{"compound": "hexagonal Zr6GeSi", "space_group": "P-6m2, No. 187", "method": "DFT (r2SCAN)", "energy of formation [eV per atom]": -0.38}
{"compound": "monoclinic AlWO4", "space_group": "C2/m, No. 12", "system": "(100) plane strained biaxially by +3%, remaining dimensions unchanged", "method": "hybrid DFT (HSE06)", "computed band gap [eV]": 2.20}
{"compound": "karrooite (MgTi2O5)", "space_group": "Cmcm", "expt.": "volume = 11.37 Å³/atom (diffraction)", "method": "rigid-ion Morse (force field)", "volume [Å³ per atom]": 11.7}
{"compound": "tetragonal GaAlPd5Mg", "space_group": "I4mm, No. 107", "method": "PET-OMat-S (machine-learned potential)", "shear modulus (Hill average) [GPa]": 49.81, "Young's modulus (Hill average) [GPa]": 132.6, "elastic constant C11 [GPa]": 188.2, "elastic constant C12 [GPa]": 93.03, "elastic constant C13 [GPa]": 114.0, "elastic constant C33 [GPa]": 160.5}
{"compound": "ferroelectric TaLiO3", "space_group": "R3c, No. 161", "system": "+2.25% shear, axes [0001] and [11-20]", "method": "hybrid DFT (HSE06)", "mean distance to the nearest neighbour [Å]": 1.932, "shortest distance from O to its first shell of neighbours [Å]": 1.901, "longest distance from O to its first shell of neighbours [Å]": 2.300}
{"compound": "rhombohedral ZnHgSSe", "space_group": "R3m, No. 160", "method": "Stillinger-Weber (force field)", "volume [Å³ per atom]": 23.8}
{"compound": "tetragonal CO2", "space_group": "P42/mnm, No. 136", "system": "at 4 GPa", "expt.": "CO2 (alpha-CO2 (cubic), Pa-3): highest zone-centre phonon = 2344 cm⁻¹ (film, 65 K, infrared transmission spectroscopy)", "method": "DFT (LDA)", "remark": "without LO-TO splitting", "top optical phonon [cm⁻¹]": 2401}
{"compound": "rhombohedral AlLaP2O6", "space_group": "R-3m, No. 166", "system": "at 5 GPa", "method": "DFT (r2SCAN)", "computed band gap [eV]": 3.37}
{"compound": "trigonal Pb2KRbSb2", "space_group": "P3m1, No. 156", "method": "rev-vdW-DF2", "computed band gap [eV]": 0.32}
{"compound": "tetragonal Ni12Pt3Co", "space_group": "P4/mmm, No. 123", "method": "DFT-PBEsol", "energy of formation [eV per atom]": -0.04}
{"compound": "η-Sn4Au", "space_group": "Ccce, No. 68", "system": "+1.5% shear, axes [010] and [001]", "method": "DFT-PBEsol", "density of states within about 0.2 eV of the Fermi level [states/eV per atom]": 0.442, "shear stress [GPa]": 0.068}
{"compound": "monoclinic Ir4RuFe", "space_group": "P2/m, No. 10", "method": "TASK", "computed band gap [eV]": 0.00}
{"compound": "Zn4Si3GeO12", "space_group": "P-1", "system": "at 7.5 GPa", "method": "hybrid DFT (HSE06)", "computed band gap [eV]": 5.65}
{"compound": "triclinic C10H14O4Pt", "space_group": "P-1, No. 2", "system": "at 4 GPa", "expt.": "C10H14O4Pt (P-1): a = 5.724, b = 7.075, c = 7.942 Å (single crystal, 200 K, single-crystal X-ray diffraction, on the paper's own axes)", "method": "r2SCAN+D3(BJ)", "lattice constant a [Å]": 5.282, "lattice constant b [Å]": 6.658, "lattice constant c [Å]": 7.573, "density [g/cm³]": 2.926, "mean distance to the nearest neighbour [Å]": 1.169, "shortest distance from Pt to its first shell of neighbours [Å]": 1.976}
{"compound": "tetragonal PbBiBa2S6", "space_group": "P4/mmm, No. 123", "method": "MACE-MPA-0 (machine-learned potential)", "energy of formation [eV per atom]": -0.78}
{"compound": "DyCu2Si2", "space_group": "I4/mmm", "method": "PBEsol+SOC", "remark": "doubtful: the cells may be in different spin or electronic states, so their differences needn't come from the stated change", "density of states within about 0.2 eV of the Fermi level [states/eV per atom]": 1.584, "largest orbital moment on one atom, in size [μB]": 2.824}
{"compound": "TiSnS4", "space_group": "I-4", "method": "DFT-PBEsol", "energy of formation [eV per atom]": -0.67}
{"compound": "tetragonal CaTiO3", "space_group": "I4/mcm", "system": "-0.75% uniaxial strain along [110]", "method": "hybrid DFT (HSE06)", "lowest optical phonon at the zone centre (negative if imaginary) [cm⁻¹]": -103.5}
{"compound": "triclinic Hg4Cd2Se3S3", "space_group": "P1, No. 1", "system": "(010)-plane biaxial strain: +2%", "method": "DFT (r2SCAN)", "longest distance from Se to its first shell of neighbours [Å]": 2.710, "strain normal to the (010) plane [%]": -2.078}
{"compound": "tetragonal FeRb2F5", "space_group": "P4/mmm, No. 123", "method": "DFT (r2SCAN)", "energy of formation [eV per atom]": -2.89}
{"compound": "tetragonal Tl5Ag", "space_group": "I4/mcm, No. 140", "method": "DFT-PBEsol", "volume [Å³ per atom]": 27.4}
{"compound": "tetragonal Cu2EuSi2", "space_group": "I4/mmm, No. 139", "system": "at 16 GPa", "method": "PBEsol+SOC", "net moment [μB per atom]": 1.30}
{"compound": "CaCu4SbAs", "space_group": "Cmmm", "system": "at 6 GPa", "method": "PBEsol+SOC", "density of states within about 0.4 eV of the Fermi level [states/eV per atom]": 0.243}
{"compound": "orthorhombic BiCa2I", "space_group": "Imma, No. 74", "method": "DFT (r2SCAN)", "energy of formation [eV per atom]": -1.38}